First-principles data

revTPSS predicts that HfWZr$_2$Si$_4$ (No. 6) has a density of states within about 0.2 eV of the Fermi level of 0.488 states/eV per atom. GFN1-xTB (tight binding) gives SiGe7 (Cm) a volume of 24.0 Å³/atom. PBEsol predicts that Cu$_6$ZnGe (No. 187) has a lattice constant a of 5.157 Å, a lattice constant c of 4.191 Å, a density of 8.933 g/cm³, a mean distance to the nearest neighbour of 2.562 Å, a shortest distance from Ge to its first shell of neighbours of 2.579 Å and a longest distance from Ge to its first shell of neighbours of 2.580 Å. LDA predicts that InAl2Sb3 (P3m1) has a computed band gap of 0.72 eV. PET-MAD-S 1.6+D3(BJ) (machine-learned potential) predicts that In$_3$GaTeSe$_3$ (No. 156) (-2% uniaxial strain along [0001]) has an energy relative to the unstrained cell of 1.400 meV/atom and a uniaxial stress, positive in tension of -0.798 GPa. PET-MAD-S 1.6 (machine-learned potential) predicts that Sc$_2$Ge$_2$Te$_5$ (No. 156) (P3m1 order with 29% unlike pairs) (remark: doubtful: it includes the strain energy of another functional's geometry) has a formation energy of -0.74 eV/atom. PBEsol gives CuHfTiBi$_3$ (No. 25) a density of states within about 0.2 eV of the Fermi level of 0.709 states/eV per atom. GW (G₀W₀@PBE) predicts that SnS$_2$ (No. 122) has a computed smallest direct gap of 2.655 eV. When SnS2 (P-3m1) is measured, the smallest direct gap is 2.88 eV (optical measurement).